First-principles data

At the PET-OMAD-S (machine-learned potential) level, AuAg9InSn (space group P4mm) (-1% uniaxial strain along [001]) shows an energy relative to the unstrained cell of 0.333 meV/atom and a uniaxial stress, positive in tension of -0.600 GPa.
In experiments on Ta2O5 (Amm2) at ambient pressure, the band gap is 4.0 eV (powder, diffuse reflectance). At the HSE06@PBE level, tantalum pentoxide (Ta2O5) (space group I4/mmm) (at 10 GPa) shows a calculated smallest direct gap of 3.676 eV.
At the PET-OMat-S (machine-learned potential) level, L10 FePt (space group P4/mmm) (+1.5% biaxial strain in the (001) plane) shows a lowest optical phonon at the zone centre (negative if imaginary) of 184.8 cm⁻¹.
According to PBE, SnGeO4 (space group P2_1/c) (-0.5% biaxial strain in the (001) plane) has a volume of 11.1 Å³/atom.